Calculated properties

[HSE06@PBE] Li2TaNbO6 [R-3]: computed min. direct gap = 4.931 eV
[PET-OMat-S (machine-learned potential)] TaNbN2 [P-6m2]: lowest zone-center optical phonon frequency (negative if imaginary) = 158.8 1/cm
[PET-OMAD-S (machine-learned potential)] Cs4CaPbSn2Br12 [I4/mmm]: highest Gamma-point phonon wavenumber of the calculated cell = 200.4 1/cm
[PBE] Cs4PBr [R-3m], (11-20) surface plane, 15.6 Å thick film: EA = 1.88 eV
[PBEsol] KCdSb [P4/nmm], (100) surface, 19.2 Å film: EA = 2.99 eV
[PBEsol+D3(BJ)] SnSSe [C2/m], nanosheet, 1-layer slab: E_vac − E_VBM = 6.14 eV
[LDA] Hf2Si (dihafnium silicide) [I4/mcm], (101) surface plane, 4.0 Å thick film: surface energy σ = 2.43 J/m^2
[PBE] NiAl (nickel monoaluminide) [R-3m], neutral vacancy on the Al sublattice (V_{Al}), in-plane biaxial strain of +1.6%, (0001) orientation (pseudocubic {111}), 32-atom simulation cell: N(E) within ~0.4 eV of E_F = 0.556 states/eV per atom
[HSE06@PBE] Ga5P2As3 [Imm2]: computed E_g = 1.80 eV [experiment: GaAs0.6P0.4 (alloy, F-43m): band gap = 1.91 eV (300 K)]
[PBE] germanium-I, (001) surface plane, H-terminated 8.5 Å slab: EA = 3.80 eV
[PBE] TaSiAs [P4/nmm], (100) surface, 8.7 Å film: N(E) within ~0.2 eV of E_F = 0.462 states/eV per atom
[PBE] Ni3Sn-type MoRh3: N(E) within ~0.4 eV of E_F = 0.844 states/eV per atom